Benchmark for C6H4O2NI (P21)

Volume. Calculations give 12.32 Å³/atom with r2SCAN+rVV10. In the lab it is 12.93 Å³/atom (213 K, diffraction).